{"formula": "Ti", "sg": "Fm-3m", "xc": "LDA", "remark": "doubtful: it includes the strain energy of another functional's geometry", "energy relative to hcp [meV atom⁻¹]": 52.88}
{"formula": "ordered Zr₀.₅Ti₀.₅O₂", "sg": "No. 119", "case": "+1% equibiaxial strain in (001)", "xc": "PBEsol+D3(BJ)-ATM", "lowest optical-branch frequency at the BZ center (negative for an imaginary mode) [cm⁻¹]": -166.2, "relative permittivity ε_r (electronic contribution, averaged over directions)": 5.598, "long-wavelength refractive index n_∞ averaged over polarisation directions": 2.366, "birefringence (n_e − n_o)": -0.149, "experiment": "Zr0.5Ti0.5O2 (Pbcn): refractive index = 2.2 (film, at 500 nm)"}
{"formula": "V₂InCsO₇", "sg": "No. 13", "xc": "PBE+U", "E_f [eV/atom]": -2.27}
{"formula": "cubic perovskite CaSnO3", "sg": "Pm-3m", "case": "at 1.5 GPa", "xc": "PBEsol", "average volume per atom [A^3/atom]": 12.8, "experiment": "CaSnO3 (Pm-3m) at ambient pressure: volume = 10.97 Å³/atom (diffraction)"}